Calculated properties

RhBO₃ (space group #167), start: r²SCAN; G₀W₀@r²SCAN; minimum direct gap from r²SCAN-based G₀W₀ 2.90 eV; energy of the minimum direct gap above Eg in r²SCAN-based G₀W₀ 0.04 eV
β-InSe (space group P63/mmc), start: r²SCAN; G₀W₀@r²SCAN; minimum direct gap from r²SCAN-based G₀W₀ 1.45 eV; energy of the minimum direct gap above Eg in r²SCAN-based G₀W₀ 0.00 eV [expt.: band gap = 1.34 eV (12 K, photoluminescence)]
BiNbO₄ (bismuth niobate) (space group #52), start: r²SCAN; G₀W₀@r²SCAN; minimum direct gap from r²SCAN-based G₀W₀ 4.60 eV; energy of the minimum direct gap above Eg in r²SCAN-based G₀W₀ 0.09 eV [expt.: BiNbO4 (P-1): optical gap = 3.36 eV (at an unstated temperature, by diffuse reflectance, on a polycrystal)]
DyInO₃ (dysprosium indate) (space group #185); G₀W₀@r²SCAN (remark: 4f levels left out); minimum direct gap from r²SCAN-based G₀W₀ 4.23 eV; energy of the minimum direct gap above Eg in r²SCAN-based G₀W₀ 0.28 eV
Gd2S3-type yttrium oxide, start: r²SCAN; G₀W₀@r²SCAN; minimum direct gap from r²SCAN-based G₀W₀ 4.82 eV; energy of the minimum direct gap above Eg in r²SCAN-based G₀W₀ 0.00 eV [expt.: Y2O3 (cubic, Ia-3): band gap = 5.6 eV]
PdGeS (space group #29), start: r²SCAN; G₀W₀@r²SCAN; minimum direct gap from r²SCAN-based G₀W₀ 1.09 eV; energy of the minimum direct gap above Eg in r²SCAN-based G₀W₀ 0.47 eV
CaSnTeO₆ (space group #149), start: r²SCAN; G₀W₀@r²SCAN; minimum direct gap from r²SCAN-based G₀W₀ 5.70 eV; energy of the minimum direct gap above Eg in r²SCAN-based G₀W₀ 0.29 eV
MgInGaTe₄ (space group #82), start: r²SCAN; G₀W₀@r²SCAN; minimum direct gap from r²SCAN-based G₀W₀ 2.49 eV; energy of the minimum direct gap above Eg in r²SCAN-based G₀W₀ 0.00 eV
Ba₃Ho₂O₆ (space group #139); G₀W₀@r²SCAN (remark: 4f levels left out); minimum direct gap from r²SCAN-based G₀W₀ 4.41 eV; energy of the minimum direct gap above Eg in r²SCAN-based G₀W₀ 0.00 eV
brookite titanium dioxide (space group #61), start: r²SCAN; G₀W₀@r²SCAN; minimum direct gap from r²SCAN-based G₀W₀ 3.95 eV; energy of the minimum direct gap above Eg in r²SCAN-based G₀W₀ 0.00 eV [expt.: band gap = 3.3 eV (brookite)]
BiSc₃S₆ (space group #11), start: r²SCAN; G₀W₀@r²SCAN; minimum direct gap from r²SCAN-based G₀W₀ 2.77 eV; energy of the minimum direct gap above Eg in r²SCAN-based G₀W₀ 0.02 eV
BiScTe₃ (space group #160), start: r²SCAN; G₀W₀@r²SCAN; minimum direct gap from r²SCAN-based G₀W₀ 1.46 eV; energy of the minimum direct gap above Eg in r²SCAN-based G₀W₀ 0.00 eV
Li₂PdO₂ (space group #71); G₀W₀@r²SCAN; minimum direct gap from r²SCAN-based G₀W₀ 3.93 eV; energy of the minimum direct gap above Eg in r²SCAN-based G₀W₀ 0.46 eV
TiTaSbO₆ (space group #2); G₀W₀@r²SCAN; minimum direct gap from r²SCAN-based G₀W₀ 4.29 eV; energy of the minimum direct gap above Eg in r²SCAN-based G₀W₀ 0.04 eV